First-principles data

## L12 PtNi3 (Pm-3m), Na substituting for Ni, 1 in 24
GGA-PBEsol results
average DOS within approximately ±0.4 eV of the Fermi level: 1.460 states/eV per atom
spin polarization near E<sub>F</sub>: -50.49 %
total spin magnetic moment of the cell: 18.15 Bohr magnetons
maximum atom-resolved spin moment: 0.825 Bohr magnetons

## monoclinic TiS<sub>3</sub> (P2<sub>1</sub>/m), substitutional Bi impurity at the S site (Bi<sub>S</sub>) (site 2 of 3), 1 of 24 replaced
rev-vdW-DF2 results
remark: doubtful: the moment doesn't fit the electron count, so bands are partly filled on this k-mesh
total spin magnetic moment of the cell: 0.582 Bohr magnetons
maximum atom-resolved spin moment: 0.093 Bohr magnetons

## TiVO4 (Pmma), (100) surface, 7.6 Å film
GGA-PBEsol results
specific surface energy: 0.6 J/m²

## cubic VMo (Fd-3m)
GGA-PBEsol results
formation energy: -0.1 eV/atom

## Ba2SH2 (P-3m1)
GLLB-SC results
m<sub>h</sub>* (harmonic average over directions): 0.898 m_e

## tetragonal MnNi<sub>2</sub>Ga<sub>3</sub>(110) slab (P4/mmm), film thickness 7.7 Å
HSE results
magnetic moment per atom: 0.6 μ_B/atom

## hexagonal Hf<sub>5</sub>Si<sub>4</sub> (P6<sub>3</sub>/mcm), substitutional As impurity at the Si site (As<sub>Si</sub>) (8-fold site), 4.17% As doping
rev-vdW-DF2 results
average DOS within approximately ±0.4 eV of the Fermi level: 0.433 states/eV per atom

## orthorhombic MgGeN2 (Pna21), Bi substituting for Ge, 1 in 8
SCAN+rVV10 results
remark: doubtful: it includes the strain energy of another functional's geometry
substitution energy: 4.6 eV

## tetragonal Tb<sub>2</sub>Pd<sub>2</sub>In (P4/mbm)
r²SCAN results
magnetic moment per atom: 2.4 μ_B/atom
observed: saturation moment per atom = 3.82 μB (in a saturating field, 2 K, magnetisation up to 14 T along the easy c axis)

## tetragonal CrPt<sub>5</sub>As (P4/mmm), substitutional Au impurity at the Pt site (Au<sub>Pt</sub>) (12-fold site), 1 of 20 replaced
PBEsol+DMFT results
max. long-lived d moment (PM state): 3.759 Bohr magnetons
highest instantaneous on-site magnetic moment of the d electrons: 3.947 Bohr magnetons

## monoclinic Sc<sub>3</sub>Te<sub>2</sub>S<sub>2</sub> (C2/m)
HSE results
remark: doubtful: it includes the strain energy of another functional's geometry
formation energy: -1.8 eV/atom

## monoclinic CsSc<sub>3</sub>Cu<sub>2</sub>Te<sub>6</sub> (C2/m), neutral Sc on the Te site (Sc<sub>Te</sub>) (next to 3 Cu and 2 Sc), 36-atom supercell, referenced to the pure elements
MACE-MPA-0 (machine-learned potential) results
defect formation energy: 3.1 eV

## cubic Sc<sub>2</sub>CoGa(110) slab (Fm-3m), film thickness 9.0 Å
SOGGA results
remark: not the ground state
computed energy band gap: 0.0 eV

## tetragonal Hf<sub>2</sub>TiGa<sub>2</sub>(100) slab (P4/mbm), film thickness 3.5 Å
HSE results
workfunction: 4.1 eV

## tetragonal Ni<sub>3</sub>GeSe<sub>4</sub> (I-42m), neutral vacancy on the Ni sublattice (V<sub>Ni</sub>) (site 2 of 2), 32-atom supercell
GGA-PBEsol results
average DOS within approximately ±0.4 eV of the Fermi level: 0.780 states/eV per atom

## Pb3CdSn3Te7 (P1), neutral Te-on-Pb antisite (site 2 of 3), 28-atom cell, from the pure elements
DFT-LDA results
remark: doubtful: it includes the strain energy of another functional's geometry
defect formation energy: 1.2 eV

## monoclinic PtNi<sub>6</sub>Zn<sub>2</sub>(100) slab (C2/m), film thickness 11.3 Å
HISS results
magnetic moment per atom: 0.6 μ_B/atom

## Ti2ZnGe3 (Amm2), (010) surface, 5.5 Å film
HSE results
remark: doubtful: the cells may differ in a second way, such as a distortion that only some of them made, so their differences needn't come from the stated change
workfunction: 4.5 eV

## triclinic Pt<sub>6</sub>Al<sub>7</sub>InSi (P1)
HSE results
formation energy: -1.0 eV/atom

## triclinic MnPdO<sub>4</sub> (P-1), substitutional W impurity at the Mn site (W<sub>Mn</sub>), 1 of 6 replaced
SOGGA results
remark: doubtful
total spin magnetic moment of the cell: 2.968 Bohr magnetons

## WCr4Al (F-43m), Co substituting for Cr, 1 in 16
vdW-DF-C09 results
remark: doubtful: it includes the strain energy of another functional's geometry
substitution energy: 0.2 eV

## trigonal RbHgTlCl<sub>6</sub>(11-20) slab (P312), film thickness 13.6 Å
HISS results
E<sub>vac</sub> − E<sub>VBM</sub>: 8.9 eV

## AuCu3-type UAl<sub>3</sub>
PBEsol+SOC results
remark: not the ground state
computed energy band gap: 0.0 eV
observed: band gap = 0 eV (a metal, no gap)

## tetragonal LaCuAlSi<sub>2</sub> (I-4m2)
r²SCAN results
formation energy: -0.5 eV/atom